DFT results

1. TaNb$_2$AsBi$_2$ (space group No. 44): HSE06 hybrid DFT mean atomic volume 21 Å³/atom
2. Ni$_4$MnCu$_3$ (space group No. 42): DFT (PBEsol) mean atomic volume 11 Å³/atom
3. Sn3Ge8Pb (space group P3m1): DFT-LDA mean atomic volume 26 Å³/atom
4. Ga2InAlAs3Sb (space group Amm2), biaxially strained by +1.5% in the (001) plane: r2SCAN meta-GGA mean atomic volume 26 Å³/atom
5. ZnInGaSnN$_4$ (space group No. 6): r2SCAN meta-GGA mean atomic volume 13 Å³/atom
6. Rb$_2$AuF (space group No. 166): vdW-DF2 mean atomic volume 32 Å³/atom
7. Pb$_4$SeTe$_3$ (space group No. 123), -1.5% biaxial strain in the (110) plane: DFT (PBEsol) mean atomic volume 31 Å³/atom
8. Ba$_2$ZrSnO$_6$ (space group No. 225), at 4 GPa: optB88-vdW mean atomic volume 14 Å³/atom
9. YAuIn$_5$ (space group No. 123): DFT (PBEsol) mean atomic volume 24 Å³/atom
10. LiAgPb$_2$I$_6$ (space group No. 146), at 6 GPa: DFT-LDA mean atomic volume 29 Å³/atom
11. α-quartz silicon(IV) oxide, +0.5% uniaxial strain along [0001]: Tersoff (force field) mean atomic volume 14 Å³/atom [measured: unstrained SiO2 (P3221): volume = 12.55 Å³/atom (diffraction)]
12. SrBrI (space group C2/m): rVV10 mean atomic volume 41 Å³/atom
13. TaNbCo6 (space group Fm-3m), +2% biaxial strain in the (110) plane: DFT (PBEsol) mean atomic volume 12 Å³/atom
14. Na$_2$WO$_2$F$_4$ (space group No. 12): r²SCAN+D3(BJ) mean atomic volume 15 Å³/atom [measured: Na2WO2F4 (Pbcn): volume = 13.99 Å³/atom (diffraction)]
15. Sc$_2$NaCuO$_4$ (space group No. 166), 1 + 1 superlattice: SevenNet-l3i5 (machine-learned potential) mean atomic volume 14 Å³/atom
16. SrZnAsI (space group No. 166): r²SCAN+D3(BJ) mean atomic volume 29 Å³/atom
17. NaO$_2$Cl (space group No. 15): DFT-LDA mean atomic volume 14 Å³/atom
18. CsKCdO$_2$ (space group No. 12): MACE-MPA-0 (machine-learned potential) mean atomic volume 23 Å³/atom
19. CaYIr$_4$ (space group No. 216), +1% biaxial strain in the (001) plane: r2SCAN meta-GGA mean atomic volume 18 Å³/atom
20. Lu3Cu2AgO6 (space group C2/m): r2SCAN meta-GGA mean atomic volume 15 Å³/atom
21. Ta$_3$MoZn$_2$C$_2$ (space group No. 156): r2SCAN meta-GGA mean atomic volume 14 Å³/atom
22. CaCoAlSi2 (space group I-4m2): DFT (PBEsol) mean atomic volume 16 Å³/atom
23. GaAl3P3As (space group Pmm2): DFT-LDA mean atomic volume 21 Å³/atom
24. YNbO$_4$ (yttrium orthoniobate) (space group No. 12): MACE-MPA-0 (machine-learned potential) mean atomic volume 16 Å³/atom [measured: YNbO4 (C2/c): volume = 12.36 Å³/atom (diffraction)]